Calculated properties

rev-vdW-DF2 predicts that SiSe2 (P-3m1) (-1% uniaxial strain along [11-20]) has a cell volume per atom of 21.5 Å³ per atom. In experiments on unstrained SiSe2 (Ibam), the volume is 28.25 Å³/atom (diffraction).

PBEsol gives tetragonal AgAlGeS₄ (I-4) an a of 5.594 angstrom, a unit-cell parameter c of 9.812 angstrom, a mass density of 3.631 g/cm^3, an avg. NN distance rNN of 2.281 angstrom, a minimum first-shell coordination distance d_min of S of 2.240 angstrom and a longest S bond length in the first coordination shell of 2.493 angstrom.

rVV10 gives rhombohedral Ta₄MoSSe₉ (R3m) (+1.2% biaxial strain in the (0001) plane) a mean density of states in a window of roughly ±0.4 eV centred on EF of 0.568 states/eV per atom, an elastic strain energy of 3.781 meV/atom and a mean in-plane stress σ∥ (positive = tensile) of 2.261 GPa.

r2SCAN gives LiBiO3 (R3c) a calculated band gap Eg of 1.12 eV. Experiment gives LiBiO3 (Pccn) a band gap of 1.63 eV.

r2SCAN predicts that tetragonal CoPd₄Zn (P4/mmm) (at 6 GPa) (remark: doubtful: the cell isn't fully relaxed) has a net magnetization of 0.48 Bohr magnetons per atom.

HSE06 gives orthorhombic Sc₇Ni₂Te₂ (Imm2) a mean density of states in a window of roughly ±0.4 eV centred on EF of 0.588 states/eV per atom.

GW (G₀W₀@PBEsol) predicts that monoclinic Sc₅GaN₆ (C2/m) (+1% biaxial strain in the (001) plane) has a calculated band gap Eg of 1.50 eV.

optB88-vdW gives CdI2-type TiTe₂ (-2% biaxial strain in the (11-20) plane) a calculated band gap Eg of 0.00 eV. In experiments on unstrained TiTe2 (P-3m1), the band gap is 0 eV (metallic, no gap).